Computed values

Formula & Symmetry & Case & Theory & Remark & Result & observed \\
\hline
Nb2W2MoC5 & P3m1 & - & OFR2 & - & cell volume per atom 10.8 Å³ per atom & - \\
HfZrTi2Ni4Ge4 & Pm & - & N12-SX & doubtful: the k-points may have missed a band edge, or a crossing of bands & calculated energy band gap 0.82 eV & - \\
β′-TiCu4 & - & - & DFT-PBEsol & - & ab-plane ρ × λ 26.84 10⁻¹⁶ Ω m²; ρλ figure of merit for c-axis transport 12.55 10⁻¹⁶ Ω m²; isotropic Poisson ratio (VRH) 0.342; longitudinal sound velocity v_l (polycrystalline) 5.393 km s⁻¹; transverse sound velocity v_t of the polycrystalline aggregate 2.640 km s⁻¹; Debye temperature from elastic constants 384.0 K & - \\
Al5N2P3 & R3m & - & DFT-HSE06 & - & E_form -0.68 eV per atom & - \\
LaSc2F3At6 & Cm & - & r2SCAN+D3(BJ) & - & lowest Γ-point phonon frequency excluding acoustic modes (imaginary reported as negative) 42.81 cm^-1 & - \\
BaCaMo4O8 & Amm2 & +1.2% uniaxial strain along [001] & DFT-r2SCAN & - & unit-cell parameter a 10.16 Å; cell length b 3.360 Å; c-axis length 9.793 Å; density 6.849 g/cm3; mean NN distance 2.115 Å; shortest Ca–neighbor distance in the first coordination shell 2.369 Å & - \\
MgIn2P2 & R-3m & - & DFT-HSE06 & - & calculated energy band gap 0.00 eV & - \\
AgCd2AlTe4 & I-42m & ε_biax = +3% in the (001) plane & DFT-r2SCAN & - & calculated energy band gap 1.27 eV & - \\
SrBi2S4 & R-3m & - & r2SCAN+rVV10+SOC & - & electron effective mass m* 0.31 m_e & - \\
SrCu2Al9 & P6/mmm & - & DFT-r2SCAN & - & D(E) averaged from about 0.4 eV below to about 0.4 eV above E_F 0.382 states/eV per atom & - \\
SrHgIn2Ge & I4mm & -2.4% biaxial (110) strain at constant perpendicular cell length & PET-MAD-S 1.6 (machine-learned potential) & without LO-TO splitting & ω_max(Γ) 201 cm^-1 & - \\
ScZrCuZn & P4mm & - & DFT-PBEsol & - & cell volume per atom 17.2 Å³ per atom & - \\
CdMg2SeTe2 & I-4m2 & - & DFT-PBEsol & - & incompressibility 41 GPa & - \\
Al5N2As2Sb & R3m & - & PET-OMAD-S (machine-learned potential) & - & cell volume per atom 18.2 Å³ per atom & - \\
Mg6Zr2NbPb3 & C2/m & - & MS-B86bl & - & D(E) averaged from about 0.4 eV below to about 0.4 eV above E_F 0.537 states/eV per atom & - \\
MnSe & R-3m & - & N12 & - & cell volume per atom 17.8 Å³ per atom & MnSe (P63mc): volume 24.70 Å³/atom (diffraction) \\